Simulation summary

PET-OMat-S (machine-learned potential) gives W5Ag3 (space group C2/m) (remark: without LO-TO splitting) a maximum zone-center phonon frequency (no LO-TO splitting) of 205 1/cm. r2SCAN predicts that Tl2MgH4 (space group No. 139) (remark: without LO-TO splitting) has a maximum zone-center phonon frequency (no LO-TO splitting) of 1254 1/cm. rVV10 predicts that NbW2MoS8 (space group P3m1) (remark: without LO-TO splitting) has a maximum zone-center phonon frequency (no LO-TO splitting) of 433 1/cm. PET-OMAD-S (machine-learned potential) gives In3GaP3Bi (space group No. 8) (remark: without LO-TO splitting) a maximum zone-center phonon frequency (no LO-TO splitting) of 336 1/cm. EAM (force field) gives FeCo4Cu3 (space group No. 47) (remark: without LO-TO splitting) a maximum zone-center phonon frequency (no LO-TO splitting) of 301 1/cm. PBEsol gives AuCu3-type YSn3 (remark: without LO-TO splitting) a maximum zone-center phonon frequency (no LO-TO splitting) of 152 1/cm. LDA predicts that HfMnIrGe (space group F-43m) (remark: without LO-TO splitting) has a maximum zone-center phonon frequency (no LO-TO splitting) of 231 1/cm. PET-OMat-S (machine-learned potential) gives MoNb2AlC3 (space group R3m) (remark: without LO-TO splitting) a maximum zone-center phonon frequency (no LO-TO splitting) of 656 1/cm. PBEsol predicts that MgHfYAg (space group P4mm) (remark: without LO-TO splitting) has a maximum zone-center phonon frequency (no LO-TO splitting) of 204 1/cm. rVV10 predicts that CBr3F (space group No. 62) (external pressure of 3 GPa) (remark: without LO-TO splitting) has a maximum zone-center phonon frequency (no LO-TO splitting) of 967 1/cm. PBEsol gives Ta5Pb (space group No. 65) (remark: without LO-TO splitting) a maximum zone-center phonon frequency (no LO-TO splitting) of 192 1/cm. PET-OMat-S+D3(BJ) (machine-learned potential) gives C8H7BrO2 (space group No. 2) (remark: without LO-TO splitting) a maximum zone-center phonon frequency (no LO-TO splitting) of 3156 1/cm. GFN1-xTB (tight binding) predicts that Al5NPAs3 (space group No. 44) (remark: without LO-TO splitting) has a maximum zone-center phonon frequency (no LO-TO splitting) of 433 1/cm. MACE-MPA-0 (machine-learned potential) gives Ga5N2PAs2 (space group No. 160) (remark: without LO-TO splitting) a maximum zone-center phonon frequency (no LO-TO splitting) of 543 1/cm. EAM (force field) gives Fe2Pd5 (space group No. 15) (remark: without LO-TO splitting) a maximum zone-center phonon frequency (no LO-TO splitting) of 225 1/cm. SevenNet-l3i5 (machine-learned potential) gives Y3InN (space group No. 221) (remark: without LO-TO splitting) a maximum zone-center phonon frequency (no LO-TO splitting) of 286 1/cm. rVV10 gives C10H8Br2Fe (space group P21) (at 2 GPa) (remark: without LO-TO splitting) a maximum zone-center phonon frequency (no LO-TO splitting) of 3185 1/cm. In experiments on C10H8Br2Fe (P21) at ambient pressure, the highest zone-centre phonon is 3110 cm⁻¹ (powder, 295 K, FTIR in KBr pellet). PET-OMat-S (machine-learned potential) gives Mg2Hg2ZnSe5 (space group No. 160) (remark: without LO-TO splitting) a maximum zone-center phonon frequency (no LO-TO splitting) of 298 1/cm. r2SCAN gives MnFe6 (space group No. 12) (remark: not the ground state; doubtful: it relaxed to a cell whose proportions differ from the given one's by over 8%; without LO-TO splitting) a maximum zone-center phonon frequency (no LO-TO splitting) of 287 1/cm. rigid-ion Morse (force field) predicts that layered LiCrO2 (space group R-3m) (+0.8% uniaxial strain along [0001]) (remark: not the ground state; without LO-TO splitting) has a maximum zone-center phonon frequency (no LO-TO splitting) of 775 1/cm. When unstrained LiCrO2 (R-3m) is measured, the highest zone-centre phonon is 589 cm⁻¹ (powder, Raman scattering at ambient conditions). PBEsol gives Y3Ni4Sn4 (space group No. 71) (remark: without LO-TO splitting) a maximum zone-center phonon frequency (no LO-TO splitting) of 219 1/cm. PBEsol predicts that Ti4CrN4 (space group No. 87) (remark: without LO-TO splitting) has a maximum zone-center phonon frequency (no LO-TO splitting) of 686 1/cm. PET-MAD-S 1.6 (machine-learned potential) gives Mg2Al6N (space group No. 225) (remark: without LO-TO splitting) a maximum zone-center phonon frequency (no LO-TO splitting) of 317 1/cm. MACE-MPA-0 (machine-learned potential) gives Mo2GaC (space group No. 12) (remark: without LO-TO splitting) a maximum zone-center phonon frequency (no LO-TO splitting) of 442 1/cm. PBEsol predicts that Pb2SnSSe2 (space group No. 44) (remark: without LO-TO splitting) has a maximum zone-center phonon frequency (no LO-TO splitting) of 174 1/cm. PET-OMat-S (machine-learned potential) predicts that HfTiCoIn (space group No. 99) (remark: without LO-TO splitting) has a maximum zone-center phonon frequency (no LO-TO splitting) of 214 1/cm. PBEsol gives Ag3TeO3F3 (space group No. 146) (remark: without LO-TO splitting) a maximum zone-center phonon frequency (no LO-TO splitting) of 627 1/cm. HSE12s gives B2 Mo0.5W0.5 (space group No. 221) (remark: without LO-TO splitting) a maximum zone-center phonon frequency (no LO-TO splitting) of 194 1/cm. SevenNet-l3i5 (machine-learned potential) gives CoPdB2 (space group No. 26) (remark: without LO-TO splitting) a maximum zone-center phonon frequency (no LO-TO splitting) of 751 1/cm. MACE-MPA-0 (machine-learned potential) gives K4Ta3NbO12 (space group No. 229) (remark: without LO-TO splitting) a maximum zone-center phonon frequency (no LO-TO splitting) of 842 1/cm. EAM (force field) gives AgPt7 (space group No. 166) (remark: without LO-TO splitting) a maximum zone-center phonon frequency (no LO-TO splitting) of 169 1/cm. PBEsol gives Ga2AlAs2Bi (space group No. 156) (remark: without LO-TO splitting) a maximum zone-center phonon frequency (no LO-TO splitting) of 348 1/cm.